Calculated properties

At the LDA level, As2 Ca1 Zn2 [P-3m1, No. 164] shows a calculated smallest direct gap of 0.448 eV.
At the r²SCAN level, Al1 As1 O4 [I-4, No. 82] (+1% biaxial strain in the (001) plane) shows a calculated smallest direct gap of 5.246 eV.
At the LAK level, Pb3 Sn1 Te4 [C2/m, No. 12] shows a calculated smallest direct gap of 1.039 eV.
According to vdW-DF3-opt2, Al1 B1 N1 P1 [P3m1, No. 156] (+1.5% biaxial strain in the (0001) plane, other dimensions held) has a calculated smallest direct gap of 1.247 eV.
According to DD-PBE0, RuO4 [C2/c] (at 6 GPa) has a calculated smallest direct gap of 4.498 eV.
According to TASK, Li2 O4 Rh1 Y1 [P2/m, No. 10] has a calculated smallest direct gap of 1.993 eV.
At the HSE level, Ge1 Si2 [Imma, No. 74] (-3% biaxial strain in the (001) plane, other dimensions held) shows a calculated smallest direct gap of 1.512 eV.
According to LDA (VWN), 1T-HfSe2 [P-3m1] has a calculated smallest direct gap of 1.321 eV. Experiment gives it a smallest direct gap of 2.02 eV (1T, reflectivity).
At the HSE level, elpasolite Cs2LiLuCl6 shows a calculated smallest direct gap of 6.787 eV.
At the r2SCAN+D3(BJ)-ATM level, Mo2 O8 Zr1 [Pmn2_1, No. 31] (+1.6% biaxial strain in the (001) plane, other dimensions held) shows a calculated smallest direct gap of 3.819 eV.
According to SCAN, Ba2 O6 Tl1 V1 [Fm-3m, No. 225] has a calculated smallest direct gap of 1.684 eV.
At the HSE level, Ge2N2O [Cmc21] (+1.6% biaxial strain in the (001) plane) shows a calculated smallest direct gap of 4.334 eV.
According to HISS, O3 Sr1 Ti1 [R-3, No. 148] (+3% biaxial strain in the (10-10) plane, other dimensions held) has a calculated smallest direct gap of 6.056 eV. Experiment gives unstrained O3 Sr1 Ti1 (Pm-3m) a smallest direct gap of 3.85 eV (spectroscopic ellipsometry at room temperature).
At the DSH level, Ag1 Bi2 Rb1 S4 [C2, No. 5] shows a calculated smallest direct gap of 2.459 eV.
According to HSE, Ca1 Ge1 O6 Se1 [P312, No. 149] has a calculated smallest direct gap of 5.285 eV, a shear modulus (Hill average) of 69.41 GPa, a Young's modulus (Hill average) of 176.4 GPa, an elastic constant C11 of 315.8 GPa, an elastic constant C12 of 124.8 GPa and an elastic constant C13 of 55.86 GPa.
At the HSE06+D3(BJ) level, HfPt2Se5Te [P3m1] (-2.4% biaxial strain in the (0001) plane) shows a calculated smallest direct gap of 1.409 eV.